- hexagonal La₂Zn₃Al₆ (#189): PET-OMat-S (machine-learned potential) atomic volume 20.4 Å³/atom
- wurtz-stannite Cu₂CdSiS₄: HSE06 atomic volume 19.5 Å³/atom; vs experiment: volume = 19.24 Å³/atom (diffraction)
- monoclinic RbAg₃Te₂ (#12): PET-OMat-S (machine-learned potential) atomic volume 29.7 Å³/atom; vs experiment: volume = 28.47 Å³/atom (diffraction)
- triclinic CdHg₂SeO₆ (#2): HSE06 atomic volume 15.9 Å³/atom; vs experiment: volume = 15.30 Å³/atom (diffraction)
- orthorhombic BaCu₂Se₂: HSE06 atomic volume 22.0 Å³/atom; vs experiment: volume = 21.75 Å³/atom (diffraction)
- tetragonal ZrNb₂N (#129): r²SCAN atomic volume 15.4 Å³/atom
- tetragonal Y₄ScSe₄ (#87): SevenNet-l3i5 (machine-learned potential) atomic volume 24.6 Å³/atom
- cubic Hf₁₂Ir₃Pt (#202): r²SCAN atomic volume 19.1 Å³/atom
- orthorhombic Ta₄Nb₃VW₄Mo₄ (#38): PET-MAD-S 1.6 (machine-learned potential) atomic volume 16.6 Å³/atom
- orthorhombic MoAlGe (#42): r²SCAN+rVV10 atomic volume 14.9 Å³/atom
- trigonal potassium chromium disulfide (KCrS₂) (#164): HSE06 atomic volume 20.6 Å³/atom; vs experiment: KCrS2 (R-3m): volume = 19.99 Å³/atom (diffraction)
- tetragonal FeRh₂Co (#119): MACE-MPA-0 (machine-learned potential) atomic volume 13.1 Å³/atom